LDA (VWN) gives SiC in P6₃/mmc a computed smallest direct gap of 0.917 eV. When SiC (3C, F-43m) is measured, the smallest direct gap is 6.0 eV (298 K).
r2SCAN gives TiSiC₂ in Cm (+2.4% biaxial strain parallel to (001)) (remark: doubtful) a mean electron mass of 6.74 electron masses.
PBEsol predicts that the yttrium scandium indium nitride Y₃Sc₂InN₆ in Cm (+1% biaxial strain parallel to (001)) has an energy relative to the unstrained cell of 2.900 meV/atom and a mean in-plane stress, positive in tension of 3.684 GPa.
SevenNet-l3i5 (machine-learned potential) gives CdGa₂GeN₄ in I4̄ (-0.75% biaxial strain parallel to (001)) an energy relative to the unstrained cell of 0.890 meV/atom and a mean in-plane stress, positive in tension of -1.521 GPa.
GLLB-SC gives PbHgSSe in Pmm2 (remark: doubtful) a hole mass (harmonic mean over directions) of 0.884 m_e.
rev-vdW-DF2 predicts that the Ti-Co-Cu compound Ti₂CoCu in P2₁/m (remark: doubtful: it includes the strain energy of another functional's geometry) has an energy of formation of -0.15 eV per atom.
r2SCAN gives ordered In₀.₂Ga₀.₄Al₀.₄Sb in Cm an energy of formation of -0.24 eV per atom.
LDA predicts that GaB2Sb2P in Amm2 (remark: doubtful: it includes the strain energy of another functional's geometry) has an energy of formation of 0.49 eV per atom.
PET-OMAD-S (machine-learned potential) predicts that L1₁-ordered PtCu (-0.5% biaxial strain parallel to (0001)) has a volume of 13.3 Å³ per atom.
PBE gives the lanthanum palladium selenide LaPd₃Se₄ in Pm3̄n (-0.75% biaxial strain parallel to (110)) a density of 7.152 g/cm³, a mean distance to the nearest neighbour of 2.582 Å, a shortest distance from Se to its first shell of neighbours of 2.512 Å, a longest distance from Se to its first shell of neighbours of 2.517 Å and a strain normal to the (110) plane of 0.895 %.
PBE+D3(BJ) predicts that the hafnium zirconium tin sulfide Hf₂ZrSnS₈ in P2/m (+1.2% biaxial strain parallel to (001)) has a lattice constant a of 6.380 Å, a lattice constant b of 3.666 Å, a lattice constant c of 11.47 Å, a density of 5.098 g/cm³, a mean distance to the nearest neighbour of 2.557 Å and a shortest distance from Hf to its first shell of neighbours of 2.553 Å.
vdW-DF2 gives the Sn-In compound SnIn in C2/m a volume of 34.2 Å³ per atom.
PET-MAD-S 1.6+D3(BJ) (machine-learned potential) gives the silver niobium oxide AgNbO₃ in Fd3̄m a volume of 14.0 Å³ per atom. Experimentally, AgNbO3 (Pbcm) has a volume of 12.15 Å³/atom (292 K, diffraction).
PET-OMAD-S (machine-learned potential) gives Ga₇BN₈ in Pm a bulk modulus of 195 GPa.
CHGNet 0.3.0 (machine-learned potential) predicts that ordered Ba₀.₅Sr₀.₅TiO₃ in Fm3̄m (uniaxially strained by -1.5% along [111]) has an energy relative to the unstrained cell of 2.007 meV/atom and a uniaxial stress, positive in tension of -3.345 GPa.
MACE-MPA-0 (machine-learned potential) gives In₂GaPAs₂ in Cm a bulk modulus of 60 GPa.
PBEsol predicts that the Co-Pd compound Co₅Pd₃ in Pm (-1% biaxial strain parallel to (100)) has a density of states within about 0.2 eV of the Fermi level of 0.850 states/eV per atom, a spin polarisation near the Fermi level of -62.24 %, a largest spin moment on one atom of 1.810 μB, an energy relative to the unstrained cell of 2.953 meV/atom and a mean in-plane stress, positive in tension of -4.010 GPa.
PBE predicts that NaMnAs in P4/nmm has a computed band gap of 0.36 eV.
LDA gives W2Mo2Se3Te5 in P3m1 (-1.6% biaxial strain in the (0001) plane) (remark: doubtful) a mean electron mass of 0.73 electron masses.
GFN1-xTB (tight binding) predicts that spinel LiTi2O4 in Fd-3m (-0.75% biaxial strain in the (001) plane) has a density of states within about 0.4 eV of the Fermi level of 0.497 states/eV per atom, an energy relative to the unstrained cell of 0.460 meV/atom and a mean in-plane stress, positive in tension of -1.343 GPa.
HSE03 predicts that ordered In₀.₂₅Ga₀.₇₅P₀.₂₅As₀.₇₅ in Pmm2 (+3% axial strain along [010] at fixed cross-section) has a computed smallest direct gap of 0.550 eV.
MACE-MPA-0 (machine-learned potential) predicts that Ca2RuNbO6 in I4/m has a lowest optical phonon at the zone centre (negative if imaginary) of -129.5 cm⁻¹.
HSE06 gives rock-salt AgBr a computed smallest direct gap of 4.007 eV. Experimentally, AgBr (phase not stated) has a smallest direct gap of 4.44 eV (4.2 K, exciton peak plus binding energy, optical absorption).
PBEsol gives the silver lead tin telluride Ag₂PbSnTe₄ in I4̄ an energy of formation of -0.06 eV per atom.